Lattice constant c: calculated and measured

C36 TaCo2. Calculations give 15.32 Å with PBEsol. In the lab it is 15.47 Å (C36) and 15.42 Å (γ, hexagonal).

NaScO2 (R-3m). Calculations give 18.88 Å with HSE06. Experiment gives 16.27 Å (diffraction).

KAu5 (P6/mmm). Calculations give 4.521 Å with PBE, 4.469 Å with PBEsol and 4.442 Å with LDA. Experiment gives 4.483 Å (diffraction).

Tb2Co7B3 (P6/mmm). Calculations give 12.73 Å with PBE. In the lab it is 12.83 Å (298 K) and 12.846 Å (298 K).

Mn2Mo3O8 (P63mc). Calculations give 9.857 Å with LDA, 10.19 Å with r2SCAN+D4, 10.32 Å with HSE06, 10.26 Å with PBE, 10.3 Å with LAK, 10.32 Å with PBE0, 10.34 Å with BLYP and 10.08 Å with PBEsol. In the lab it is 10.265 Å (12 K, X-ray powder diffraction).

C14 TaCr2. Calculations give 8.043 Å with PBE, 7.993 Å with r2SCAN and 7.965 Å with PBEsol. Experiment gives 8.062 Å (MgZn2 type (C14), high-temperature phase) and 8.082 Å (MgZn2 type (C14), quenched samples, X-ray diffraction).

Ruddlesden-Popper Ca2MnO4 (I41/acd). Calculations give 24.41 Å with PBE+U. Measurements give 24.082 Å (X-ray powder diffraction) and 24.123 Å (300 K, neutron powder diffraction).

Sr2Ti2Sb2OF2 (I4/mmm). Calculations give 21.29 Å with PBE and 21.07 Å with r2SCAN. In the lab it is 20.886 Å.

Ca(OH)2 (P-3m1). Calculations give 4.794 Å with r2SCAN+D4, 4.617 Å with LDA, 4.983 Å with HSE06, 4.766 Å with PBEsol, 4.837 Å with r2SCAN, 4.977 Å with PBE0, 4.828 Å with rev-vdW-DF2 and 4.749 Å with HSE06+D3. Experiment gives 4.896 Å (CdI2 type), 4.905 Å (298 K, diffraction), 4.909 Å (portlandite (CdI2 type), 299 K, X-ray diffraction) and 4.89 Å (portlandite).

Cd3SiO5 (P4/nmm). Calculations give 5.02 Å with PBEsol and 5.075 Å with PBE. Measurements give 4.954 Å.

Tl2HgSnTe4 (I-42m). Calculations give 7.286 Å with HSE06 and 7.299 Å with r2SCAN. Experiment gives 7.157 Å (175 K, diffraction).

CuFeSb (P4/nmm). Calculations give 6.202 Å with PBEsol and 6.369 Å with r2SCAN. Experiment gives 6.262 Å (polycrystal, 300 K, structure refinement).

Cs3FeBr5 (I4/mcm). Calculations give 15.14 Å with r2SCAN and 15.36 Å with HSE06. In the lab it is 15.35 Å (Cs3CoCl5 type, powder, X-ray diffraction).

AgInTe2 (I-42d). Calculations give 13 Å with PBE, 12.84 Å with r2SCAN, 12.82 Å with HSE06, 12.77 Å with PBEsol, 12.8 Å with SCAN, 12.63 Å with LDA, 13.12 Å with revPBE and 12.87 Å with optB86b-vdW. Measurements give 12.59 Å (chalcopyrite).

CeIr2Ge2 (P4/nmm). Calculations give 10.06 Å with PBEsol. In the lab it is 10.098 Å (CaBe2Ge2 type) and 10.09 Å (diffraction).

CdI2-type VTe2. Calculations give 6.55 Å with rev-vdW-DF2, 6.471 Å with PBEsol, 6.349 Å with PBE+D3(BJ) and 6.49 Å with r2SCAN+D3(BJ). In the lab it is 6.405 Å (CdI2 type).